First-principles data

orthorhombic ThVB$_{4}$ [Cmmm] by GGA-PBE -> maximum magnetic moment on an individual atom 0.17 μB, spontaneous magnetization 0.00 T, absolute DOS spin polarization at E$_{F}$ 0.0 %, energy of the lowest non-ferromagnetic order relative to the ferromagnetic state 0.0 meV per magnetic atom
KNi3ZnAs3 [Cmcm], no spin by r2SCAN+rVV10 -> formation energy -0.29 eV atom⁻¹
cubic KBaGdWO$_{6}$ [F$\bar{4}$3m] by r2SCAN+rVV10 -> shear elastic modulus 79 GPa, E 200 GPa
FeCo2Pt [P4/mmm] by GGA-PBE -> formation energy -0.10 eV atom⁻¹
hexagonal Y$_{2}$RuZn$_{3}$ [P6$_{3}$/mmc] by r²SCAN -> ρ$_{calc}$ 7.24 g/cm^3, E$_{hull}$ (compound itself excluded from the hull) 13 meV per atom, cohesive energy E$_{c}$ 3.57 eV atom⁻¹, electronic density of states at the Fermi level N(E$_{F}$) 0.61 per eV per atom
Er5Ga3 [P63/mcm] by r²SCAN -> volume 25.1 Å^3/atom; vs experiment: volume = 24.96 Å³/atom (diffraction)
hexagonal CdS by r2SCANh -> formation energy -0.84 eV atom⁻¹; vs experiment: formation enthalpy = -161.9 kJ/mol (hexagonal)
Ac4C2Cl5 [C2/m] by r²SCAN -> formation energy -1.87 eV atom⁻¹